DFT results

| compound | space group | case | theory | remark | result | experimental value |
|---|---|---|---|---|---|---|
| Li2MgBr4 | Cmmm | +2.25% shear strain between [100] and [001] | DFT (PBEsol) | - | theoretical band gap 4.5 eV | - |
| Na₂TlPSe₄ | I4̄2m, No. 121 | - | DFT (PBEsol) | doubtful | hole effective mass m_h* harmonically averaged over directions 1.025 mₑ | - |
| PtCu₂Sn₂ intermetallic | P6̄m2, No. 187 | - | DFT (PBEsol) | - | K_0 119 GPa | - |
| Ti₂VMoN₂ (titanium vanadium molybdenum nitride) | Imm2, No. 44 | -1% strain applied along the [001] axis | MACE-MPA-0 (machine-learned potential) | - | total energy per atom referenced to zero strain 0.392 meV/atom; applied uniaxial stress (σ > 0 for tension) -1.052 GPa | - |
| IrNi intermetallic | Pm3̄m, No. 221 | - | HSE12 | doubtful: a missing or small moment may come from starting with too little spin, or none; without LO-TO splitting | top zone-centre optical mode 267 cm⁻¹ | - |
| MgRh₂NiC (magnesium rhodium nickel carbide) | P4/mmm, No. 123 | - | DFT (PBEsol) | - | average DOS within approximately ±0.2 eV of the Fermi level 0.278 states/eV per atom | - |
| ordered AlP₀.₇₅As₀.₂₅ | Amm2, No. 38 | - | optPBE-vdW | - | conduction-band effective mass 0.32 mₑ | - |
| kesterite-type Cu₂ZnSnSe₄ | - | external pressure of 4.5 GPa | PET-OMAD-S (machine-learned potential) | - | mean atomic volume 21 Å^3/atom | Cu2ZnSnSe4 (I-42m) at ambient pressure: volume 22.93 Å³/atom (diffraction) |
| RbCrSe₂ (rubidium chromium selenide) | R3m, No. 160 | - | MACE-MPA-0 (machine-learned potential) | - | mean atomic volume 25 Å^3/atom | - |
| Ga₃AsN₂ | P3m1, No. 156 | - | HSE06 hybrid DFT | - | average DOS within approximately ±0.2 eV of the Fermi level 0.085 states/eV per atom | - |
| CsTlCuAgBr₃Cl | P1, No. 1 | - | r2SCAN meta-GGA | - | mean separation ⟨d⟩ between silver and its 2 closest neighbors 2.531 angstrom | - |
| WTi₃C₄ (tungsten titanium carbide) | Pmm2, No. 25 | - | DFT (PBEsol) | without LO-TO splitting | top zone-centre optical mode 685 cm⁻¹ | - |